When AgCoLa$_2$ (Amm2) is calculated with r2SCAN, the V/N is 26 A^3/atom. When Zn$_5$Cu$_2$Ir (I4/mmm) is calculated with r2SCAN, the V/N is 13 A^3/atom. We ran r2SCAN on Ga$_4$Pt$_3$Ca$_2$Ge (P$\bar{4}$m2) and found that its V/N is 19 A^3/atom. We ran r²SCAN+rVV10 on InAgSbSe$_4$ (Imma) and found that its V/N is 26 A^3/atom. We ran r2SCAN on V2Ni6Pd (C2/m) and found that its V/N is 11 A^3/atom. We ran r2SCAN on La2Cu (Cmcm) and found that its V/N is 28 A^3/atom. We ran r²SCAN+rVV10 on PdSe$_4$S$_2$Br$_2$ (P$\bar{1}$) and found that its V/N is 26 A^3/atom. When CaYCu2Ge2 (P-3m1) is calculated with r2SCAN, the V/N is 20 A^3/atom. When Bi$_2$Pd$_3$Te$_2$ (C2/m) is calculated with r2SCAN, the V/N is 24 A^3/atom. We ran r²SCAN+rVV10 on Sn$_2$YTe$_4$ (Cmcm) and found that its V/N is 32 A^3/atom. We ran r2SCAN on Pt$_{12}$Pd$_6$Rh (R$\bar{3}$) and found that its V/N is 15 A^3/atom. We ran r2SCAN on WV$_2$Nb$_8$ (C2/m) and found that its V/N is 17 A^3/atom. We ran r2SCAN on BiCuPdS3 (P212121) and found that its V/N is 20 A^3/atom. When Sr2HfRuO6 (Fm-3m) is calculated with r2SCAN, the V/N is 13 A^3/atom. When Bi$_3$Ga$_4$As (P$\bar{4}$3m) is calculated with r²SCAN+rVV10, the V/N is 29 A^3/atom. We ran r2SCAN on KLaC$_2$O$_6$ (C2/c) and found that its V/N is 14 A^3/atom. When C$_{18}$H$_{14}$Cl$_2$N$_2$O$_2$ (P$\bar{1}$) is calculated with r²SCAN+rVV10, the V/N is 10 A^3/atom. We ran r2SCAN on Zn$_5$Au$_2$Pd$_2$ (P$\bar{1}$) and found that its V/N is 15 A^3/atom. When In$_3$ZnSc$_{12}$ (P4/mmm) is calculated with r2SCAN, the V/N is 23 A^3/atom. When C$_7$H$_5$Br$_2$O$_2$Re (P2$_1$/m) is calculated with r²SCAN+rVV10, the V/N is 13 A^3/atom. Measurements on it find a volume of 14.30 Å³/atom (296 K, diffraction). When Pt$_9$PdNb$_2$ (P4/mmm) is calculated with r2SCAN, the V/N is 16 A^3/atom. We ran r2SCAN on Sr2Ca2Zn (I4/mmm) and found that its V/N is 40 A^3/atom. When C15 Pd$_2$Ca is calculated with r2SCAN, the V/N is 19 A^3/atom. We ran r2SCAN on AuZr$_2$N (Cmcm) and found that its V/N is 16 A^3/atom. We ran r2SCAN on SnGa$_5$Zn (P4/mmm) and found that its V/N is 20 A^3/atom. We ran r2SCAN on Bi$_2$Ca$_4$O$_9$ (P2$_1$/c) and found that its V/N is 14 A^3/atom. When NpOsPN (P4/nmm) is calculated with r2SCAN, the V/N is 16 A^3/atom. When RhMnGe (P6$_3$/mmc) is calculated with r2SCAN, the V/N is 14 A^3/atom. Experimentally, RhMnGe (Ima2) has a volume of 14.71 Å³/atom (diffraction). When LaMg4Ga2 (Cmmm) is calculated with r2SCAN, the V/N is 23 A^3/atom. When OsOCl$_4$ (P2$_1$/c) is calculated with r²SCAN+rVV10, the V/N is 24 A^3/atom. When BiPd$_2$Sr (Pmmn) is calculated with r²SCAN+rVV10, the V/N is 24 A^3/atom. We ran r2SCAN on AlAuNiZr (P6$_3$mc) and found that its V/N is 16 A^3/atom.